In the lab, HfO2 (monoclinic, P21/c) shows a smallest direct gap of 5.61 eV (powder, 300 K, diffuse reflectance). According to PBE, rutile HfO2 (P42/mnm) has a calculated lowest direct bandgap of 3.895 eV.